r²SCAN gives CsBiSe2 (R3m) a volume per atom of 34.4 Å³/atom.
PBEsol gives LiGaCl3Br (P1) a lowest zone-centre optic mode frequency (negative when imaginary) of 40.27 1/cm, a relative permittivity ε$_r$ (electronic contribution, averaged over directions) of 2.701 and a polarization-averaged long-wavelength refractive index of 1.643.
PBEsol gives AgCu2AsS4 (Pmn21) a volume per atom of 19.1 Å³/atom.
mBEEF gives Pt2B (Pnnm) an electronic density of states near the Fermi level (within about 0.2 eV) of 0.245 states/eV per atom.
ωB97X predicts that montroydite (HgO) (Pnma) (-1.6% biaxial strain in the (010) plane) has a theoretical E$_{gap}$ of 7.39 eV. Experiment gives unstrained HgO (Pnma) a band gap of 2.19 eV (powder, photoconductivity).
HSE06 gives UCo2Ni2In (Imm2) a theoretical E$_{gap}$ of 0.00 eV.
LAK gives Ti$_6$IrCu (I4/mmm, tetragonal) (remark: doubtful: it includes the strain energy of another functional's geometry) an enthalpy of formation of -0.31 eV/atom.
HSE06 gives LiLuNiSn (F$\bar{4}$3m, cubic) an enthalpy of formation of -0.65 eV/atom.
r²SCAN gives Ti$_3$V$_3$MoMn (R$\bar{3}$, rhombohedral) a volume per atom of 14.5 Å³/atom.
v2-sregTM predicts that Hf$_3$Co$_4$Al (R$\bar{3}$m, rhombohedral) (at the lattice parameters of Hf$_3$Ru$_4$Al) has a total magnetic moment per atom of 0.38 μB per atom.
HSE06 predicts that HfZr2CrC4 (C2/m) has a total magnetic moment per atom of 0.25 μB per atom.
TASK predicts that B19 TiAu (Pmma, orthorhombic) (+1.5% strain applied along the [010] axis) has an electronic density of states near the Fermi level (within about 0.2 eV) of 0.673 states/eV per atom, an avg. Fermi velocity v$_F$ of 4.430 10⁵ m/s, a near-E$_F$ spin polarization of 2.32 % and a highest spin moment of any atom of 1.176 μB. Measurements on unstrained TiAu (orthorhombic Pmma) find an ordered moment of 0.15 μB (for Ti, neutron diffraction).
PET-MAD-S 1.6+D3(BJ) (machine-learned potential) gives C$_5$H$_8$O$_3$S$_2$ (P2$_1$/c, monoclinic) (at 1 GPa) a volume per atom of 10.1 Å³/atom. Experiment gives C5H8O3S2 (P21/c) at ambient pressure a volume of 11.37 Å³/atom (150 K, diffraction).
PBEsol predicts that ZnBiAsO$_5$ (P$\bar{1}$, triclinic) has an enthalpy of formation of -1.40 eV/atom.
PBEsol gives Pd$_3$Sn (Fm$\bar{3}$m, cubic) a mass per unit volume of 11.54 g/cc, a mean NN distance of 2.735 Å, an a-axis length of 6.316 Å and an average of the 8 shortest interatomic distances from the Pd site of 2.735 Å.
PBEsol predicts that Cd2Zr3O8 (C2/m) (+1.5% biaxial strain in the (010) plane) has an E$_{strain}$ of 3.884 meV atom⁻¹ and a mean in-plane stress (negative in compression) of 3.168 GPa.